{"compound": "HgIn2Se4", "space_group": "I-4", "method": "revTPSS", "formation energy per atom [eV atom⁻¹]": -0.45}
{"compound": "bcc sodium", "method": "HSE06+D3", "lattice parameter along the a axis [angstrom]": 4.052, "lab value": "a = 4.291 Å (bcc, 293 K)"}
{"compound": "HgCl (mercurous chloride)", "space_group": "I4/mmm", "method": "PBE+D3", "mean atomic volume [Å³/atom]": 27.8, "lab value": "volume 27.35 Å³/atom (diffraction)"}
{"compound": "stibnite antimony trisulfide", "space_group": "Pnma", "method": "r2SCAN+rVV10", "remark": "of the electrons alone, at long wavelengths", "n": 3.35, "birefringence magnitude": 0.892, "lab value": "refractive index 4.49 (stibnite, at 589.3 nm, lower of two directional values), size of the birefringence 0.61 (stibnite, single crystal, at 610 nm, difference of two measured principal indices)"}